First-principles data

β-Si$_{3}$N$_{4}$, substitutional Zn on the Si site, substitution level 1/12 | DD-r²SCANH (remark: doubtful: the moment doesn't fit the electron count, so bands are partly filled on this k-mesh) | theoretical largest gap near E$_{F}$ 4.075 eV | theoretical HOMO-LUMO gap 0.000 eV | cell spin magnetic moment 1 μ_B | largest atomic spin magnetic moment 0.557 μ_B [experiment: undoped Si3N4 (amorphous): band gap = 5.0 eV (stoichiometric)]
Rb2MgCdF6 (Fm-3m), Cu substituting for Cd, 1 in 4 | r²SCAN+D4 (remark: doubtful) | theoretical largest gap near E$_{F}$ 2.894 eV
cubic BaZrO$_{3}$, substitutional Hf on the Ba site, substitution level 1/8 | hybrid DFT (HSE06) (remark: doubtful: the moment doesn't fit the electron count, so bands are partly filled on this k-mesh) | theoretical largest gap near E$_{F}$ 3.679 eV | theoretical HOMO-LUMO gap 0.000 eV | cell spin magnetic moment 1 μ_B | largest atomic spin magnetic moment 0.322 μ_B [experiment: undoped BaZrO3 (Pm-3m): band gap = 4.93 eV (powder, diffuse reflectance)]
Ba2LaRuO6 (R-3) | PBE0 (remark: not the ground state) | theoretical largest gap near E$_{F}$ 2.998 eV | theoretical HOMO-LUMO gap 2.998 eV | largest atomic spin magnetic moment 2.206 μ_B [experiment: Ba2LaRuO6 (P-1): ordered moment = 1.96 μB (powder, for Ru, neutron diffraction)]
Pb$_{2}$VO$_{2}$F$_{5}$ (P$\bar{1}$), substitutional Ag on the Pb site (site 1 of 2), substitution level 1/8 | HISS (remark: doubtful) | theoretical largest gap near E$_{F}$ 2.509 eV
CsK2RhO2 (I4/mmm) | hybrid DFT (HSE06) | theoretical largest gap near E$_{F}$ 2.692 eV | theoretical HOMO-LUMO gap 2.692 eV | largest atomic spin magnetic moment 1.243 μ_B
CoSeBr (P$\bar{1}$) | r²SCANh | theoretical largest gap near E$_{F}$ 1.740 eV | theoretical HOMO-LUMO gap 1.740 eV
Ag2BiSbSe4 (Imma), Te substituting for Se (next to 3 Ag, 1 Bi and 2 Sb), 1 in 16 | hybrid DFT (HSE06) | theoretical largest gap near E$_{F}$ 0.623 eV | theoretical HOMO-LUMO gap 0.623 eV
K2CuP (Cmcm), Ni substituting for Cu, 1 in 8 | DFT (PBEsol) (remark: doubtful) | theoretical largest gap near E$_{F}$ 0.667 eV
Ge5Si (P2/m), C substituting for Si, 1 in 8 | DD-r²SCANH | theoretical largest gap near E$_{F}$ 0.734 eV | theoretical HOMO-LUMO gap 0.734 eV
YScCu2O4 (P-3m1), Ni substituting for Cu, 1 in 8 | hybrid DFT (HSE06) (remark: doubtful) | theoretical largest gap near E$_{F}$ 3.310 eV
Sc$_{3}$In$_{2}$AlN$_{6}$ (P2/m), substitutional C on the N site (next to 4 In and 2 Sc), doped with 8.33% carbon | r²SCAN+D3(BJ)-ATM | theoretical largest gap near E$_{F}$ 0.665 eV | theoretical HOMO-LUMO gap 0.000 eV